We ran SCAN on Rb3P (P63/mmc) and found that its E_f is -0.27 eV atom⁻¹.
We ran TASK on cubic double perovskite MnO6Sr2Te (remark: not the ground state) and found that its highest spin magnetic moment among all atomic sites is 4.504 Bohr magnetons.
When monoclinic rubidium potassium cadmium arsenide RbKCd2As2 (C2/m) is calculated with GAM, the calculated band gap is 0.00 eV.
We ran LDA (VWN) on cubic Cr-Ni compound Cr2Ni (Fd-3m) (lattice parameters set to Cr2Ir values) and found that its net magnetic moment μ is 0.00 μB per atom.
We ran DFT-r2SCAN on tetragonal HfN2OZr (I4mm) and found that its cell length a is 3.996 Å, its cell length c is 10.95 Å, its mass density is 5.961 g/cm³ and its average nearest-neighbour interatomic distance is 2.023 Å.
We ran DFT-HSE06 on trigonal Ru-Cu-Ni compound RuCu3Ni2 (P3m1) and found that its net magnetic moment μ is 0.51 μB per atom.
When monoclinic AgAl2BrO3 (Cm) is calculated with optB88-vdW (remark: doubtful), the hole eff. mass (directional harmonic avg.) is 0.608 m_e.
We ran DFT-r2SCAN on MgSiO3 (C2/m) and found that its lowest Γ-point phonon frequency excluding acoustic modes (imaginary reported as negative) is 157.3 cm-1, its average κL at 300 K is 30.41 W m-1 K-1 and its lattice thermal conductivity (κxx + κyy + κzz)/3 at 300 K with one isotope per element is 31.12 W m-1 K-1. Experimentally, MgSiO3 (enstatite, Pbca) has a thermal conductivity of 4.5 W/(m K) (298 K, average of literature measurements, mostly 20-35 C).
We ran DFT-PBEsol on BaZnGe (P4/nmm) and found that its volume is 25.4 Å³ per atom. Experimentally, BaZnGe (P63/mmc) has a volume of 27.68 Å³/atom (diffraction).
We ran DFT-PBEsol on tetragonal Cs3I2N6Rb (P4) and found that its εs is 6.9.
When monoclinic AlAs3In3Sb (Pm) is calculated with SOGGA, the lowest Γ-point phonon frequency excluding acoustic modes (imaginary reported as negative) is 29.01 cm-1.
When monoclinic CdPb3Se4Sn2Te2 (C2) is calculated with HSE12s, the hole eff. mass (directional harmonic avg.) is 0.135 m_e.
When orthorhombic Co-Au compound CoAu5 (Cmmm) is calculated with vdW-DF-cx (remark: not the ground state; doubtful: it includes the strain energy of another functional's geometry), the E_f is 0.19 eV atom⁻¹.
When B4N2PAs (R3m) (+2.4% uniaxial strain along [11-20]) is calculated with mBEEF, the calculated band gap is 0.40 eV.
When rhombohedral Cu-Ni-Sn compound CuNiSn4 (R-3m) is calculated with PET-OMat-S (machine-learned potential), the lowest Γ-point phonon frequency excluding acoustic modes (imaginary reported as negative) is 59.58 cm-1.
We ran DSH on BeMg2Zn2Te5 (R3m) (+2.4% uniaxial strain along [1-100], other dimensions held) and found that its calculated band gap is 3.02 eV.
When tetragonal LaPRh2Si2 (I4/mmm) is calculated with DFT-HSE06, the elastic stiffness constant C33 is 170.4 GPa, the elastic stiffness constant C44 is 7.26 GPa and the Hill-averaged Poisson ratio is 0.377.
When trigonal lithium barium sulfide Li2BaS2 (P-3m1) is calculated with DFT (LDA), the volume is 21.3 Å³ per atom.
When trigonal Cd6STe5 (P-3m1) is calculated with DFT-PBEsol, the E_f is -0.29 eV atom⁻¹.
We ran DFT-r2SCAN on monoclinic Br2Cl4GeRbSc (C2) and found that its mass density is 2.830 g/cm³, its average nearest-neighbour interatomic distance is 2.637 Å, its cell length a is 6.953 Å, its lattice constant b is 11.65 Å, its cell length c is 7.331 Å and its conventional-cell β is 93.73 deg.
When monoclinic Ag-Cu-Al compound Ag2Cu3Al2 (C2/m) is calculated with BEEF-vdW, the E_f is -0.08 eV atom⁻¹.
When Fe2Pd4CuPt (Cmmm) (at 16 GPa) is calculated with DFT-PBEsol, the lowest Γ-point phonon frequency excluding acoustic modes (imaginary reported as negative) is 66.73 cm-1.
When triclinic MgP3SbSn2Zn (P1) is calculated with DFT-r2SCAN, the cell length a is 5.898 Å, the lattice constant b is 5.953 Å, the cell length c is 7.180 Å, the mass density is 4.353 g/cm³ and the average nearest-neighbour interatomic distance is 2.481 Å.
We ran PET-OMAD-S (machine-learned potential) on TaPt2 (I4/mmm) and found that its incompressibility is 255 GPa.
When monoclinic C3Ge2Si2Sn3 (Cm) is calculated with r2SCAN+D3(BJ)-ATM, the volume is 16.9 Å³ per atom.
When Cs6Au4BrCl (I4/mmm) is calculated with DFT-HSE06, the E_f is -0.83 eV atom⁻¹.
When tetragonal Hf-Ni-Al compound Hf4NiAl (I422) is calculated with DFT-PBEsol, the near-Fermi-level density of states (DOS, window half-width ≈ 0.2 eV) is 1.131 states/eV per atom, the G_VRH is 23.65 GPa, the E_VRH is 66.83 GPa, the elastic stiffness constant C11 is 173.6 GPa, the elastic stiffness constant C12 is 106.3 GPa and the elastic stiffness constant C13 is 106.8 GPa.
We ran DFT-HSE06 on cubic magnesium tin sulfide Mg6SnS8 (Fm-3m) and found that its calculated direct band gap is 2.451 eV and its hole eff. mass (directional harmonic avg.) is 0.775 m_e.
We ran SevenNet-0 (machine-learned potential) on tetragonal calcium aluminum oxide Ca2AlO4 (I4/mmm) and found that its G_VRH is 48.77 GPa, its E_VRH is 130.4 GPa, its elastic stiffness constant C11 is 194.9 GPa, its elastic stiffness constant C12 is 80.63 GPa, its elastic stiffness constant C13 is 108.3 GPa and its elastic stiffness constant C33 is 229.4 GPa.
When SrZnOTe (P63mc) is calculated with DFT (LDA) (remark: doubtful: it includes the strain energy of another functional's geometry), the E_f is -1.75 eV atom⁻¹.
When MgZr3N (Pmmm) (at 4 GPa) is calculated with DFT-HSE06, the lowest Γ-point phonon frequency excluding acoustic modes (imaginary reported as negative) is 150.2 cm-1.
We ran DFT-HSE06 on orthorhombic strontium trisulfide (Aea2) (lattice parameters set to BaS3 values) and found that its calculated band gap is 2.30 eV.